Computed values

## HfZr4C2N3 (space group R3m), at 8 gigapascals
CHGNet 0.3.0 (machine-learned potential) results
volume per atom: 12.1 A^3/atom

## magnesium monoxide (MgO) (space group Fm-3m), biaxially strained by -1.5% in the (111) plane
rigid-ion Morse (force field) results
volume per atom: 9.3 A^3/atom
experimental value: unstrained MgO (Fm-3m): volume 9.34 Å³/atom (300 K, diffraction)

## Na3V6N11 (space group P4bm), at 12 gigapascals
MACE-MPA-0 (machine-learned potential) results
volume per atom: 11.1 A^3/atom

## ordered Ta0.5Nb0.5SbO5 (space group Pm), biaxially strained by +0.75% in the (100) plane
DFT (PBEsol) results
hole conductivity effective mass (directional harmonic mean): 1.978 m0
E_strained − E_unstrained: 1.721 meV atom⁻¹
⟨σ_∥⟩ (tension positive): 2.964 GPa

## Pt2NiAg2Cu7 (space group Pmm2), biaxially strained by -1% in the (001) plane
DFT (LDA) results
unit-cell parameter a: 3.610 Å
length of lattice vector b: 3.649 Å
c-axis lattice parameter: 11.22 Å
theoretical density: 12.46 g/cm^3
average nearest-neighbor distance ⟨d_NN⟩: 2.555 Å
d_min(Pt–first shell): 2.552 Å

## hexagonal calcium dihydride
HSE06@PBE results
computed band-gap energy: 1.72 eV

## Ge2InTaO6 (space group P4/mmm)
HSE06@PBE results
computed minimum direct band gap: 2.931 eV

## IrPtSi2 (space group Pmc2_1)
PW91 results
DOS near E_F (about ±0.2 eV): 0.148 states/eV per atom